compound	space group	system	expt.	functional	remark	result
Ag₁₀InSn	C2/m, no. 12	-3% biaxial strain in the (001) plane	-	PET-OMat-S (machine-learned potential)	without LO-TO splitting	highest-frequency Γ mode without LO–TO splitting 156 cm^-1
WMo₂Cr	P4/mmm, no. 123	-	-	r²SCAN	-	ΔHf 0.1 eV/atom
Al₄N₃P	Pm, no. 6	-1.5% biaxial strain in the (001) plane	-	PET-OMAD-S (machine-learned potential)	-	V/N 12 Å³/atom
HfZrN2O	I4mm	-	-	GGA-PBEsol	-	lowest q = 0 optical phonon frequency ν_opt (minus sign if imaginary) 168.8 cm^-1
MgAgAs-type LuNiSb	-	-	volume 20.04 Å³/atom (diffraction)	DFT-LDA	-	V/N 19 Å³/atom
Au2AgZn	P4/mmm	at 9 GPa	-	r²SCAN	-	V/N 16 Å³/atom
Zr₂ZnN	C2/m, no. 12	-	-	DFT-LDA	-	V/N 15 Å³/atom
Ta₆CN₅	Amm2, no. 38	-	-	HSEsol	-	near-Fermi-level density of states (DOS, window half-width ≈ 0.4 eV) 0.106 states/eV per atom
SiGe	P-4m2	+3% uniaxial strain along [100]	-	DFT-LDA	-	V/N 21 Å³/atom
CdAlNO	Pmc2₁, no. 26	-	-	r2SCAN+D3(BJ)-ATM	-	low-frequency dielectric constant 10
LaFBrI	R3m	-	-	BEEF-vdW	-	calculated electronic band gap 2.4 eV
Y₂InAlN₄	P3m1, no. 156	-	-	r²SCAN	-	electron effective mass 0.19 m_e
NbWMoO9	P3m1	-	-	r²SCAN	-	V/N 14 Å³/atom
Zn₂Si	R3̄m, no. 166	-	-	r2SCAN+rVV10	-	near-Fermi-level density of states (DOS, window half-width ≈ 0.2 eV) 0.290 states/eV per atom
SrGa₂O₄	P2₁, no. 4	-	-	r²SCAN	-	lowest q = 0 optical phonon frequency ν_opt (minus sign if imaginary) 65.89 cm^-1; mean clamped-ion dielectric constant 3.167; long-wavelength refractive index n∞ averaged over polarisation directions 1.780
Al2BP3	I-4m2	+2.25% shear strain between [110] and [001]	-	DD-RSH-CAM	-	calculated electronic band gap 1.7 eV
AgInSn	Ima2, no. 46	-	-	rMGGAC	-	near-Fermi-level density of states (DOS, window half-width ≈ 0.2 eV) 0.382 states/eV per atom
CaSiAs₂	I4̄2d, no. 122	-	-	GGA-PBEsol	-	V/N 23 Å³/atom
Zr8Ni3Ge	P422	on the lattice of Zr8Si3Ge	-	r²SCAN	-	avg. NN distance rNN 2.740 Å; average Ni-site bond length (10 nearest neighbors) 2.780 Å
BaHfAs₂O₈	C2/m, no. 12	at 16 GPa	-	r²SCAN	without LO-TO splitting	highest-frequency Γ mode without LO–TO splitting 969 cm^-1
MgBe₇S₅Se₃	P3m1, no. 156	-	-	GGA-PBEsol	without LO-TO splitting	highest-frequency Γ mode without LO–TO splitting 634 cm^-1
CdMg₃ZnSTe₄	Cm, no. 8	-	-	MACE-MPA-0 (machine-learned potential)	-	V/N 32 Å³/atom
AgAl₇	P4/mmm, no. 123	-	-	HSE	-	V/N 17 Å³/atom
BaIn₂P₂	R3̄m, no. 166	-	-	GGA-PBEsol	-	Voigt–Reuss–Hill shear modulus 32.53 GPa; Hill-averaged Young's modulus 81.03 GPa; second-order elastic constant C11 101.7 GPa; second-order elastic constant C12 23.57 GPa; second-order elastic constant C13 31.72 GPa; second-order elastic constant C33 100.3 GPa